Computed values

Task: estimate the TPSS result for MoSiC2 (P-4m2, tetragonal) (at a pressure of 2.5 GPa).
Answer: cell volume per atom 11.6 Å³ per atom

Task: estimate the r2SCAN meta-GGA result for Bi2GeTe4 (I-4m2, tetragonal).
Answer: cell volume per atom 33.6 Å³ per atom
In experiments on Bi2GeTe4 (R-3m), the volume is 29.61 Å³/atom (diffraction).